Calculated properties

At the HSE06 level, BeGeN₂ in Pm shows a volume of 9.1 Å³/atom. At the BEEF-vdW level, Ca3C3S in Aem2 shows a volume of 17.4 Å³/atom. At the r2SCAN level, W₂Te₃O₁₅ in P2/c shows a volume of 12.0 Å³/atom. According to r2SCAN+rVV10, Sr2RhH5 in I4mm has a volume of 13.5 Å³/atom. According to r2SCAN+rVV10, KAgTeO₃ in R3c has a volume of 17.4 Å³/atom. At the r2SCAN level, PdBi in Cm shows a volume of 21.5 Å³/atom. Measurements on PdBi (P63/mmc) find a volume of 22.04 Å³/atom (diffraction). At the PBEsol level, Sr₆CaH₁₂Br₂ in P-6 shows a volume of 15.6 Å³/atom. At the r2SCAN level, LaSc₃Al₄ in P4/mmm shows a volume of 21.1 Å³/atom.